Cd4S3Se [R-3m], under 1.5 GPa pressure
functional: PBEsol
remark: doubtful
electronic density of states near the Fermi level (within about 0.2 eV): 0.097 states/eV per atom

HfZr3Se8 [P-3m1], (0001) biaxial strain, ε = +1.6%
functional: optB88-vdW
theoretical min. direct gap: 0.477 eV

NiAgSn2Al2 [P-6m2]
functional: PBE
volumetric mass density: 6.346 g cm⁻³
mean NN distance: 2.650 Å
cell length a: 4.292 Å
c lattice constant: 7.512 Å
mean distance between the nickel site and the 11 closest atoms: 2.992 Å

SrMnGe3O9 [P-6c2]
functional: PBE+U
cell length a: 6.724 Å
c lattice constant: 10.20 Å

CoBrCl, sheet
functional: MACE-MPA-0 (machine-learned potential)
lowest ω_opt(Γ) (< 0 if imaginary): 68.48 cm^-1

PtNi3Si4 [Pm], (001) biaxial strain, ε = +0.5%
functional: GFN1-xTB (tight binding)
remark: doubtful: it relaxed to a cell whose proportions differ from the given one's by over 8%
V/N: 14.6 Å³ per atom

Ta2NbN3 [R32], +1.6% biaxial strain in the (10-10) plane
functional: LDA
lowest ω_opt(Γ) (< 0 if imaginary): 215.2 cm^-1

SnO, sheet, +0.5% biaxial strain in its plane
functional: PBE
strain energy: 0.171 meV per atom
average in-plane stress σ_2D (+ tensile, − compressive): 0.148 N/m

SnSiO4 [C2/c]
functional: MACE-MPA-0+D3(BJ) (machine-learned potential)
enthalpy of formation: -2.19 eV/atom

GeSi4C4Sn [P3m1]
functional: GFN1-xTB (tight binding)
C33: 334.8 GPa
C44: 60.06 GPa

CsKNb2O6 [P4/mmm]
functional: r2SCAN
cell length a: 5.744 Å
c lattice constant: 4.054 Å
volumetric mass density: 5.634 g cm⁻³
mean NN distance: 2.194 Å

GdRe4P12 [Im-3]
functional: PBE+U
enthalpy of formation: -0.32 eV/atom

BaSr2Sn3O9 [P4/mmm]
functional: r2SCAN+rVV10
CBM effective mass: 0.22 mₑ

NaCrSe2 [R-3m], (0001) biaxial strain, ε = +1%
functional: r2SCAN
net magnetic moment μ: 0.75 Bohr magnetons per atom
experiment: unstrained NaCrSe2 (R-3m): saturation moment per atom = 0.75 μB (single crystal, in a saturating field, 2 K, SQUID magnetometry)

CdZnO2 [R3m], -1% biaxial strain in the (0001) plane
functional: PBE+D3(BJ)
V/N: 13.9 Å³ per atom

wurtzite CdTe [P63mc], -1% biaxial strain in the (0001) plane
functional: PBEsol
V/N: 33.5 Å³ per atom
experiment: unstrained CdTe (F-43m): volume = 34.01 Å³/atom (diffraction)

fluorite-type barium chloride
functional: HSE06
theoretical min. direct gap: 6.843 eV

h-boron nitride, -2.4% uniaxial deformation along [1-100]
functional: non-SCC DFTB+LJ (tight binding)
CBM effective mass: 0.56 mₑ

Sc2ZnSnO6 [P-6m2]
functional: PBEsol
theoretical electronic band gap: 0.37 eV

Sn4Si4C5Ge3 [P3m1], under 1.5 GPa pressure
functional: rev-vdW-DF2
electronic density of states near the Fermi level (within about 0.4 eV): 0.156 states/eV per atom

Cs2Tl2BrCl5 [I4mm], -3.6% uniaxial strain along [100]
functional: PBE
theoretical electronic band gap: 0.63 eV

Cs2NaBr3 [P-3m1], lattice fixed to that of Cs2NaCl3
functional: HSE06@PBE
theoretical electronic band gap: 5.49 eV

La2YAl3O9 [Cmmm]
functional: SevenNet-0 (machine-learned potential)
V/N: 10.8 Å³ per atom

InAl2 [I4/mmm], under 4 GPa pressure
functional: PBEsol
average v_F: 12.73 10⁵ m/s